We ran DFT-PBE on Mg₃N₂O₈ (P2₁/c, no. 14) (under uniaxial strain of +2% in the [001] direction, other dimensions fixed) and found that its mean nearest-neighbour (NN) spacing is 1.537 Å, its smallest first-neighbour distance of magnesium is 2.006 Å and its maximum first-shell Mg–neighbour separation r_max is 2.179 Å.

We ran DFT-PBE on L12 PtNi₃ (under 4 GPa) and found that its lattice parameter a is 3.633 Å, its ρ_calc is 12.86 g cm⁻³, its mean nearest-neighbour (NN) spacing is 2.569 Å, its smallest first-neighbour distance of nickel is 2.569 Å, its maximum first-shell Ni–neighbour separation r_max is 2.569 Å and its relative volume change is -1.821 %. In the lab, PtNi3 (cP4, Pm-3m) at ambient pressure shows a = 3.67 Å.

We ran DFT-PBEsol on ordered In₀.₅Sc₀.₅N (P-4m2, no. 115) (under biaxial strain of -1% in the (001) plane) and found that its volume per atom is 14.8 Å^3/atom.

We ran rSCAN on ordered Zr₀.₂₅Ti₀.₇₅Si₂ (C222, no. 21) (remark: doubtful: it includes the strain energy of another functional's geometry) and found that its heat of formation is -0.50 eV/atom.

When ScCuCr₃O₈ (P6₃mc, no. 186) is calculated with PBE+U, the volume per atom is 11.1 Å^3/atom.

When ordered Ta₀.₄Nb₀.₆C (R-3m, no. 166) is calculated with PET-MAD-S 1.6 (machine-learned potential), the heat of formation is -0.71 eV/atom.

When KSrN (P4₂/mmc, no. 131) is calculated with DFT-PBE, the volume per atom is 27.4 Å^3/atom.

When a two-dimensional (2D) nanosheet of Sn₃S₄Se₂ (+0.5% in-plane biaxial strain) is calculated with DFT-PBE, the theoretical Eg^dir is 1.092 eV.

We ran B3LYP on tetragonal perovskite BTO (under biaxial strain of +1.5% in the (100) plane) and found that its theoretical Eg^dir is 3.971 eV. In experiments on unstrained BaTiO3 (P4mm), the smallest direct gap is 3.05 eV (298 K, optical absorption).

We ran DFT-PBE on HfPtSi (F-43m, no. 216) and found that its B0 is 163 GPa.

When a sheet of SnS is calculated with DFT-PBEsol, the ionization potential (IP) is 4.47 eV.

When PbSnSSe (R3m, no. 160) (under biaxial strain of -1% in the (0001) plane) is calculated with DFT-PBEsol, the strain along the (0001) plane normal is 1.085 %.

We ran DFT-r2SCAN on Cs₂PdF₆ (Fm-3m, no. 225) (-1% [111] uniaxial strain) and found that its volume per atom is 20.1 Å^3/atom. Experiment gives unstrained Cs2PdF6 (Fm-3m) a volume of 20.25 Å³/atom (diffraction).

When InGaSe2 (P4/ncc) is calculated with DFT (LDA) (remark: doubtful), the volume per atom is 24.3 Å^3/atom.

We ran r2SCAN+rVV10 on willemite-II Si3N4 (I-43d) (remark: doubtful) and found that its hole effective mass mh* harmonically averaged over directions is 1.319 mₑ.

When SiGe3C4 (P-43m) (+1% uniaxial strain along [001]) is calculated with r2SCAN+D3(BJ), the volume per atom is 11.5 Å^3/atom.

When A-type Lu2O3 (P-3m1) is calculated with r2SCANh, the theoretical Eg^dir is 5.471 eV. Experimentally, Lu2O3 (Ia-3) has a band gap of 5.5 eV (optical edge).

We ran PET-OMat-S (machine-learned potential) on HgZn₂STe₂ (P3m1, no. 156) and found that its volume per atom is 28.6 Å^3/atom.

When WAs2 (P63/mmc) is calculated with DFT-PBEsol (remark: doubtful), the C44 is 54.41 GPa, the Poisson's ratio (Hill) is 0.313, the longitudinal acoustic velocity (polycrystalline average) is 4.333 km/s, the polycrystalline shear wave velocity is 2.259 km/s and the Debye temperature (elastic) is 280.9 K.

We ran DFT-PBE on Au₂Ni₃Sn₂ (C2/m, no. 12) (under uniaxial strain of +1.5% in the [001] direction, other dimensions fixed) and found that its theoretical band gap Eg is 0.00 eV.

When trigonal tellurium (P3₁21, no. 152) (under biaxial strain of +0.5% in the (0001) plane) is calculated with DFT-PBE, the volume per atom is 35.3 Å^3/atom. As measured, unstrained Te (P3121) has a volume of 33.94 Å³/atom (diffraction).

We ran rSCAN on dhcp aluminum (P6₃/mmc, no. 194) and found that its electronic density of states near the Fermi level (within about 0.2 eV) is 0.368 states/eV per atom and its ⟨vF⟩ is 13.40 10⁵ m/s.

When Pt₄SSe₄Te₃ (Cm, no. 8) ((001)-plane biaxial strain: +3.6%, cell clamped out of plane) is calculated with r2SCAN+D3(BJ), the mean nearest-neighbour (NN) spacing is 2.552 Å, the smallest first-neighbour distance of platinum is 2.446 Å and the maximum first-shell Pt–neighbour separation r_max is 2.691 Å.

When La₂PbTiO₆ (R-3, no. 148) is calculated with MACE-MPA-0+D3(BJ) (machine-learned potential), the polycrystalline shear modulus in the Voigt-Reuss-Hill approximation is 36.74 GPa, the Hill Young's modulus EH is 98.95 GPa, the C11 is 232.7 GPa, the C12 is 130.6 GPa, the C13 is 52.59 GPa and the C33 is 121.3 GPa.

We ran BLYP+D4 on silicon dioxide (C2, no. 5) and found that its volume per atom is 17.1 Å^3/atom. As measured, SiO2 (P3221) has a volume of 12.56 Å³/atom (diffraction).

We ran PBE+U on Rb4CoO3 (P-1) and found that its largest local spin magnetic moment μ_spin is 2.540 μ_B.

We ran DFT-PBE on tungsten disilicide (P6/mmm, no. 191) and found that its ρ_calc is 9.409 g cm⁻³, its mean nearest-neighbour (NN) spacing is 2.536 Å, its lattice parameter a is 4.343 Å, its lattice parameter c is 2.593 Å and its shortest W nearest-neighbor distance is 2.593 Å. In the lab, WSi2 (I4/mmm) shows a density of 9.86 g/cm³.

We ran DFT-r2SCAN on ordered Ge₁.₅Si₁.₅N₄ (P-6, no. 174) and found that its volume per atom is 11.3 Å^3/atom.

We ran DFT-PBE on K2InCoF6 (Fm-3m) and found that its electronic density of states near the Fermi level (within about 0.2 eV) is 0.901 states/eV per atom, its spin polarisation near the Fermi level is -93.09 % and its largest local spin magnetic moment μ_spin is 2.349 μ_B.

We ran DFT-PBEsol on HfNbCN (R3m, no. 160) (under uniaxial strain of -1.5% in the [0001] direction, other dimensions fixed) and found that its electronic density of states near the Fermi level (within about 0.2 eV) is 0.321 states/eV per atom, its ⟨vF⟩ is 6.934 10⁵ m/s, its energy relative to the unstrained structure is 4.020 meV/atom and its uniaxial stress σ (positive in tension) is -7.549 GPa.

We ran DFT-PBE on ordered Mo₀.₅W₀.₅Se₃ (P4mm, no. 99) and found that its lowest optical-branch frequency at the BZ center (negative for an imaginary mode) is -86.85 cm⁻¹.

When LaPt₃B (P6/mmm, no. 191) (under biaxial strain of -1.6% in the (0001) plane) is calculated with DFT-r2SCAN, the electronic density of states near the Fermi level (within about 0.2 eV) is 0.382 states/eV per atom and the half-trace of the in-plane stress tensor (compression negative) is -5.958 GPa.